First-principles data

In experiments on Ti (P63/mmc), the volume is 17.66 Å³/atom (diffraction). We ran GFN1-xTB (tight binding) on α-Ti (space group P63/mmc) and found that its volume is 18.2 Å³/atom.
We ran PET-MAD-S 1.6+D3(BJ) (machine-learned potential) on Al4P3Sb (space group R3m) (-2% uniaxial strain along [0001]) and found that its volume is 22.0 Å³/atom.